Simulation summary

| Crystal | Symmetry | System | Theory | Remark | Result | measured |
|---|---|---|---|---|---|---|
| trigonal Al2GaN3 | P3m1 | - | PBE0@PBE | - | theoretical band gap Eg 4.97 eV | Al2GaN3 (alloy, P63mc): band gap = 4.87 eV (film, optical transmittance and reflectance) |
| AgHgIn6 | P-6m2 | -1.5% biaxial strain in the (0001) plane | PET-MAD-S 1.6 (machine-learned potential) | doubtful: it relaxed to a cell whose proportions differ from the given one's by over 8% | strain energy 1.613 meV atom⁻¹; mean in-plane stress σ∥ (positive = tensile) -0.805 GPa | - |
| monoclinic CaCdMg2S4 | Cm | - | HSE06@PBE | - | theoretical min. direct gap 3.614 eV | - |
| rhombohedral HgS2Zn | R3m | +3% biaxial strain in the (0001) plane, other dimensions held | PBE | - | mean NN distance 2.456 Å; shortest bond length from Zn to its first coordination sphere 2.366 Å; longest Zn–neighbour distance in the first coordination sphere 2.494 Å | - |
| Mo3SSe5 | - | 2D sheet, -0.75% biaxial strain in its plane | PBE | - | theoretical min. direct gap 1.551 eV | - |
| monoclinic BiGeInTe4 | P2 | - | PBE | - | ΔEf -0.12 eV/atom | - |
| rhombohedral CN4Ta5 | R-3m | at 3 GPa | SevenNet-0 (machine-learned potential) | - | mean atomic volume 10.9 Å3/atom | - |
| monoclinic CdFe2O6Sr3 | C2/m | +1.6% biaxial strain in the (100) plane, other dimensions held | PBE | doubtful | D(E) averaged from about 0.4 eV below to about 0.4 eV above EF 0.319 states/eV per atom; spin polarisation of the electronic states near the Fermi level -53.69 % | - |
| Pb2ZrTiO6 | Pmm2 | - | LDA+U | - | theoretical band gap Eg 2.31 eV | - |
| HfWC2 | R-3m | -2% uniaxial strain along [1-100] | PBE | - | unit cell dimension a 3.131 Å; lattice constant c 15.69 Å; ρ_calc 14.28 g/cm3; mean NN distance 2.208 Å; shortest bond length from C to its first coordination sphere 2.189 Å; longest C–neighbour distance in the first coordination sphere 2.284 Å | - |
| LiTaO3 | R-3c | - | HSE06@PBE | - | theoretical band gap Eg 5.21 eV | LiTaO3 (R3c): optical gap = 4.64 eV (single crystal, optical absorption) |
| hexagonal FeTe | P63/mmc | started as Pnma | PBEsol | - | D(E) averaged from about 0.4 eV below to about 0.4 eV above EF 0.911 states/eV per atom; spin polarisation of the electronic states near the Fermi level -18.87 %; largest on-site spin moment 1.460 μ_B; energy relative to the P63/mmc phase 0.14 meV atom⁻¹ | FeTe (P4/nmm): ordered moment = 2 μB (for Fe, approximate value, slight excess Fe, neutron diffraction) |
| CaCd2PSb | P3m1 | - | PET-MAD-S 1.6 (machine-learned potential) | - | c44 24.27 GPa | - |
| orthorhombic BaO3Ti | - | -0.75% uniaxial strain along [001] | LDA | - | strain energy 0.465 meV atom⁻¹; longitudinal stress in uniaxial tension (+) or compression (−) -1.778 GPa | - |
| cubic AlMo2Nb | Fm-3m | - | r²SCAN | - | electronic density of states at the Fermi level N(EF) 0.816 states/eV per atom; average electron speed at the Fermi level 4.448 10⁵ m/s | - |
| hexagonal CoMnO6Y2 | P-6m2 | -2% biaxial strain in the (11-20) plane | PBEsol | not the ground state | lattice constant c 11.05 Å | - |
| CuFeTa2O7 | C2 | - | PBEsol | - | theoretical band gap Eg 0.00 eV | - |
| Pb5SnS4Se2 | P1 | - | PET-OMat-S (machine-learned potential) | - | ΔEf -0.53 eV/atom | - |
| zinc-blende GaN | F-43m | - | HSEsol | - | theoretical min. direct gap 2.746 eV | band gap = 3.3 eV (zincblende, 0 K, direct) |
| GaIn3Se2Te2 | - | 2D sheet | PBE | - | CBM effective mass 0.19 m0 | - |
| PbSn4S5 | I4/mmm | -1% uniaxial strain along [001] | PBEsol | - | unit cell dimension a 4.085 Å; lattice constant c 28.58 Å; ρ_calc 5.865 g/cm3; mean NN distance 2.824 Å; shortest bond length from S to its first coordination sphere 2.801 Å; longest S–neighbour distance in the first coordination sphere 2.925 Å | unstrained PbSn4S5 (montesite): density = 5.66 g/cm³ (natural, massive; species status uncertain) |
| trigonal HfS6SnZr | P3m1 | - | PET-OMat-S+D3(BJ) (machine-learned potential) | - | mean atomic volume 22.0 Å3/atom | - |
| tetragonal Hf2O8SiTi | I-4m2 | +3.6% shear strain between [110] and [001] | PBEsol | - | CBM effective mass 1.69 m0 | - |
| InGaAlSb3 | Imm2 | -0.5% uniaxial strain along [001] | PBE+D3 | - | mean atomic volume 31.6 Å3/atom | - |
| monoclinic Cu5Pt | C2/m | - | PBEsol | - | D(E) averaged from about 0.2 eV below to about 0.2 eV above EF 0.323 states/eV per atom | - |
| hexagonal SSeV | P-6m2 | +2% biaxial strain in the (0001) plane, other dimensions held | PBE+D3(BJ) | - | mean NN distance 2.432 Å; shortest bond length from S to its first coordination sphere 2.384 Å; longest S–neighbour distance in the first coordination sphere 2.384 Å | - |
| InN | - | -1.5% uniaxial strain along [0001] | AM05 | without LO-TO splitting | ω_max(Γ) 563 cm⁻¹ | InN (F-43m): highest zone-centre phonon = 457 cm⁻¹ (film, Raman scattering) |
| Bi2GaSbTe6 | - | 2D sheet | PBE | - | hole eff. mass (directional harmonic avg.) 0.468 m0 | - |
| EuNiGe | P21/c | - | PBE+U | - | largest on-site spin moment 6.730 μ_B | - |
| AgAlO2 | P63/mmc | +4.5% biaxial strain in the (0001) plane | WC | - | mean atomic volume 12.0 Å3/atom | unstrained AgAlO2 (P63/mmc): volume = 11.09 Å³/atom (diffraction) |
| TiN | P63/mmc | - | PBEsol | - | D(E) averaged from about 0.2 eV below to about 0.2 eV above EF 0.352 states/eV per atom | - |
| α-CsCl | Pm-3m | -0.5% biaxial strain in the (111) plane | PBEsol | - | strain energy 0.177 meV atom⁻¹; mean in-plane stress σ∥ (positive = tensile) -0.166 GPa | - |